At the GAM level, Li on the Ag site (site 6 of 6) in CuAg₂ [P3m1, #156] (1 in 24) (remark: doubtful: it includes the strain energy of another functional's geometry) shows a substitutional energy of 0.01 eV.

At the PET-MAD-S 1.6 (machine-learned potential) level, AlScGe [P4/nmm, #129] shows a volume of 18.0 Å^3/atom.

At the MVS level, a thin film exposing the (101̄0) face of Y₃PTe₂ (about 11 Å thick (on the ordered crystal's own axes)) shows an electronic density of states near the Fermi level (within about 0.2 eV) of 0.513 states/eV per atom.

At the SCAN+rVV10 level, Mg on the Fe site in Ir₃Fe [Pm3̄m, #221] (1 in 8) (remark: doubtful) shows a net μ_spin per cell of 23.09 μB.

According to M08-HX, B on the Ga site (site 2 of 4) in Al₂Ga₄AsSb₅ [P1, #1] (1 in 12) has a theoretical largest energy gap near the Fermi level of 2.510 eV and a theoretical highest occupied to lowest unoccupied eigenvalue gap of 2.510 eV.

At the r²SCAN level, a Cu₅Ta(101) slab [P4/mmm, #123] (10.5 Å film) shows a work function Φ of 4.50 eV.

According to HSEsol, Al₂Co₃Ag₃ [Pm, #6] has an electronic density of states near the Fermi level (within about 0.4 eV) of 0.308 states/eV per atom, an electron spin polarization in an energy window around E_F of -7.77 % and a maximum site-projected spin moment of 2.047 μB.

According to MACE-MPA-0 (machine-learned potential), a neutral Fe-on-Ti antisite (site 1 of 2) in Ti2Fe2Rh2GaAl [P-4m2] (32-atom cell, from the pure elements) has a formation energy E_f of 1.53 eV.

At the PBEsol level, a SnPb₃S₂Se₂(110) slab [P4/mmm, #123] (14.9 Å film) shows a conduction band minimum below the vacuum level of 3.84 eV.

At the LDA level, a Ga₆Ag₅Mg(010) slab [C2/m, #12] (4.4 Å film) shows a work function Φ of 4.79 eV.

According to HSE06, a neutral Cu-on-Pt antisite (site 3 of 4) in Cu₂Pt₉W [P4/mmm, #123] (48-atom cell, from the pure elements) (remark: doubtful: it includes the strain energy of another functional's geometry) has a formation energy E_f of 0.04 eV.

According to MACE-MPA-0+D3(BJ) (machine-learned potential), Re substituting for Zn in wurtzite ZnSe [P63mc] (1 in 24) has a substitutional energy of 4.35 eV.

According to HSE12s, a TiSr₂O₃F₂(100) slab [P4/nmm, #129] (9.4 Å film) has a theoretical bandgap of 4.61 eV. As measured, bulk TiSr2O3F2 (P4/nmm) has a band gap of 3.36 eV (powder, 295 K, diffuse reflectance).

At the HSE06 level, Hf3Co2Cu2Au [Ama2] (remark: doubtful: it includes the strain energy of another functional's geometry) shows an enthalpy of formation of -0.18 eV/atom.

According to rVV10, P substituting for S in 2H-NbS2 [P63/mmc] (2.78% P) (remark: doubtful: the cells may differ in a second way, such as a distortion that only some of them made, so their differences needn't come from the stated change) has an electronic density of states near the Fermi level (within about 0.4 eV) of 0.621 states/eV per atom.

According to MACE-MPA-0 (machine-learned potential), a neutral Al-site vacancy (5-fold site) in Al₂O₃ [P6₃/mmc, #194] (40-atom cell, Al-rich) has a formation energy E_f of 11.20 eV.